## niobium iron antimonide (space group F-43m)
DFT-LDA results
volume: 16.7 Å³ per atom

## Al3NP2 (space group Imm2)
GGA-PBEsol results
volume: 16.5 Å³ per atom

## NaN3 (space group R-3m)
MACE-MPA-0+D3(BJ) (machine-learned potential) results
volume: 15.4 Å³ per atom

## KMgAs (space group P4/nmm)
revTPSS results
volume: 27.1 Å³ per atom

## ordered PbTe0.5S0.5 (space group P4/mmm)
DFT-LDA results
volume: 29.0 Å³ per atom

## BaLiAs (space group P-6m2)
DFT-LDA results
volume: 25.6 Å³ per atom

## KAs4O6Cl (space group P6/mmm)
PET-OMAD-S (machine-learned potential) results
volume: 18.0 Å³ per atom
experiment: volume = 17.68 Å³/atom (diffraction)

## strontium nitride hydride (space group R-3m)
GGA-PBEsol results
volume: 19.2 Å³ per atom

## ScRh3B (space group Pm-3m)
DFT-LDA results
volume: 13.2 Å³ per atom
experiment: volume = 13.56 Å³/atom (diffraction)

## rocksalt lithium chloride (space group Fm-3m)
DFT-LDA results
volume: 15.4 Å³ per atom
experiment: volume = 17.00 Å³/atom (diffraction)

## 2H-SiC (space group P63mc), +1% biaxial strain in the (10-10) plane
GGA-PBEsol results
volume: 10.5 Å³ per atom
experiment: unstrained SiC (P63mc): volume = 10.34 Å³/atom (diffraction)

## aluminium arsenide
rev-vdW-DF2 results
volume: 23.3 Å³ per atom
experiment: volume = 22.67 Å³/atom (diffraction)

## NbNaN2 (space group R-3m)
SCAN results
volume: 11.8 Å³ per atom

## tetragonal ZnNi
r²SCAN results
volume: 11.6 Å³ per atom
experiment: volume = 12.19 Å³/atom (diffraction)

## rocksalt barium monotelluride
GGA-PBEsol results
volume: 41.9 Å³ per atom
experiment: volume = 42.62 Å³/atom (diffraction)

## GaBP2 (space group P3m1)
GGA-PBEsol results
volume: 15.5 Å³ per atom

## rocksalt calcium monosulfide (space group Fm-3m)
PBEsol+D3 results
volume: 22.1 Å³ per atom
experiment: volume = 23.03 Å³/atom (diffraction)

## Ti3W (space group P4/mmm)
PW91 results
volume: 16.8 Å³ per atom

## cubic BAs (space group F-43m), +1% biaxial strain in the (001) plane
PET-OMat-S (machine-learned potential) results
volume: 14.2 Å³ per atom
experiment: unstrained BAs (F-43m): volume = 13.63 Å³/atom (diffraction)

## Sc2Si (space group P63/mmc)
r²SCAN results
volume: 19.0 Å³ per atom

## WHfN (space group P3m1)
GGA-PBEsol results
volume: 13.4 Å³ per atom

## Ta (space group Im-3m)
EAM (force field) results
volume: 18.0 Å³ per atom
experiment: volume = 18.01 Å³/atom (diffraction)

## zincblende boron monophosphide (space group F-43m), at 20 GPa
PET-OMAD-S (machine-learned potential) results
volume: 10.4 Å³ per atom
experiment: BP (F-43m) at ambient pressure: volume = 11.77 Å³/atom (diffraction)

## rock-salt TiC (space group Fm-3m), +2.4% biaxial strain in the (001) plane
MACE-MPA-0 (machine-learned potential) results
volume: 10.6 Å³ per atom
experiment: unstrained TiC (Fm-3m): volume = 10.13 Å³/atom (diffraction)

## zinc telluride
PET-OMat-S (machine-learned potential) results
volume: 29.5 Å³ per atom
experiment: volume = 28.22 Å³/atom (diffraction)

## InB3N4 (space group P-43m)
GFN1-xTB (tight binding) results
volume: 8.2 Å³ per atom

## strontium acetylide-I, uniaxial strain ∥ [110]: +2%
GGA-PBEsol results
volume: 18.7 Å³ per atom
experiment: unstrained SrC2 (I4/mmm): volume = 19.09 Å³/atom (diffraction)

## fcc calcium metal, at 1.5 GPa
r2SCAN+D3(BJ) results
volume: 39.3 Å³ per atom
experiment: Ca (Fm-3m) at ambient pressure: volume = 43.63 Å³/atom (299 K, diffraction)

## Ge2Si (space group I41/amd), +3% isotropic strain within the (001) plane
GGA-PBEsol results
volume: 22.7 Å³ per atom

## CaF2-type nickel disilicide, at 4 GPa
DFT-LDA results
volume: 12.5 Å³ per atom
experiment: NiSi2 (Fm-3m) at ambient pressure: volume = 13.17 Å³/atom (diffraction)

## NbZr3N4 (space group P4/mmm)
r²SCAN results
volume: 11.7 Å³ per atom

## Ga3Ag2 (space group P-3m1)
AM05 results
volume: 18.5 Å³ per atom